Computed values

compound & symmetry & system & expt. & theory & remark & electron effective mass m* [mₑ] \\
\hline
Al7P3Sb4 & Imm2 & - & - & PBEsol+D3(BJ) & - & 0.28 \\
rock salt AlN & - & at p = 3 GPa & - & r²SCAN & - & 0.40 \\
monoclinic Ga$_{5}$AlP$_{4}$As$_{2}$ & Cm & - & - & GGA-PBEsol & doubtful & 0.15 \\
Rb5Cl3Br2 & Immm & -0.5% biaxial strain in the (001) plane & - & GGA-PBEsol & - & 0.39 \\
trigonal AlScO$_{3}$ & P3m1 & at p = 4.5 GPa & - & GGA-PBEsol & - & 0.44 \\
trigonal Pb$_{2}$Zn$_{2}$S$_{3}$Se & P3m1 & - & - & GLLB-SC & - & 0.79 \\
Y2InVO7 & Cm & - & - & SCAN & doubtful & 4.91 \\
tetragonal BaCaHf$_{2}$O$_{6}$ & I4mm & - & - & LDA & - & 0.56 \\
Ca2SrP2O8 & R-3m & +1.2% uniaxial strain along [0001] & - & PBEsol+D3(BJ) & - & 1.14 \\
orthorhombic W$_{2}$MoO$_{9}$ & Cmmm & - & - & GGA-PBE & doubtful & 0.23 \\
monoclinic ordered Si$_{0.5}$Ge$_{0.5}$ & P2$_{1}$/m & under biaxial strain of +1% in the (001) plane & - & r²SCAN & doubtful & 0.26 \\
β-MgCl2 & P-3m1 & +0.5% biaxial strain in the (0001) plane & - & r²SCAN & - & 0.38 \\
orthorhombic ordered W$_{0.25}$Mo$_{0.75}$S$_{2}$ & Imm2 & under biaxial strain of +1.2% in the (010) plane & - & PBE+D3(BJ) & doubtful & 0.63 \\
alpha-AsS & - & [010]–[001] shear strain: +1.8% & - & r²SCAN+D3(BJ) & - & 0.82 \\
gamma-CuBr & - & - & electron mass = 0.21 m_e (quoted handbook value) & rSCAN & - & 0.18 \\
GeZr2TiO8 & Pmm2 & on the lattice of HfZr2TiO8 & - & mBJ & - & 0.82 \\